| Formula | Space group | Method | Volume per atom [Å3/atom] | experimental value |
|---|---|---|---|---|
| ZnNiSc | Pnma | r²SCAN | 15.3 | - |
| Ag₂NaRbSe₂ | P3̄m1 | r2SCAN+rVV10 | 24.8 | - |
| PtMoTi₃ | Cmcm | r²SCAN | 15.6 | - |
| Co₅Fe | P6̄2m | r²SCAN | 10.9 | - |
| TiNiBi₂O₆ | P2₁/c | r2SCAN+U | 12.0 | - |
| yttrium orthoaluminate (YAlO₃) | Pmc2₁ | r²SCAN | 10.9 | YAlO3 (P63/mmc): volume 12.34 Å³/atom (diffraction) |
| U₄PS₃ | R3̄m | r²SCAN | 21.9 | - |
| Np₃TlCs₃Se₈ | R3̄m | r2SCAN+rVV10 | 34.9 | - |